Simulation summary

r²SCAN+rVV10 fit to orders, Monte Carlo gives CrTl2Br4 (#64) a Curie temperature by the fit to orders of 304 K.
r²SCANh predicts that RbLuW2O8 (P-3m1) has a calculated least direct gap of 6.14 eV, a calculated band gap with spin-orbit coupling of 5.96 eV, a density of 5.39 g/cm³ and an energy above competing phases of 37 meV/atom.
DFT-PBE gives V3Si (#194) a magnetic moment of 0.17 μB/atom.
DFT-r2SCAN predicts that CuRb2Br6 (#15) has a volume of 38.0 Å³/atom.
r²SCAN+rVV10 gives BiAgSe2 (#156) a shear modulus of 10 GPa and a Young's modulus of 28.3 GPa.
DFT-HSE06 predicts that SbCl3 (#217) has a calculated least direct gap of 4.35 eV.
DFT-r2SCAN predicts that Pb2SmLi4 (#74) has a formation energy of -0.42 eV/atom.
DFT-r2SCAN predicts that In6SmGe (#51) (remark: 4f levels left out) has a calculated band gap of 0.00 eV.
DFT-r2SCAN gives FeCrGe3 (#116) a largest atomic moment of 2.29 μB, a magnetisation of 0.32 T and a size of the spin polarisation at Fermi level of 52 %.
a Pourbaix diagram (r²SCAN, with tabulated energies of ions and oxides) gives FeNaO3 (#148) (pH: 7) a driving force to decompose in water at pH 7 and 1.23 V of 0.17 eV per atom, a share of its atoms other than O and H that dissolve or leave as gas at pH 7 and 1.23 V of 50 % and a volume of the solids with oxygen that it turns into at pH 7 and 1.23 V, over its own of 0.5.
When NbOBr3 (phase not stated) is measured, the formation enthalpy is -178.6 kcal/mol (298 K). vdW-DF3-opt2 predicts that NbOBr3 (C2) (no spin) has a formation energy of -1.35 eV/atom.
DFT-HSE06 gives Hg3Rb2Te4 (#132) a calculated least direct gap of 0.91 eV.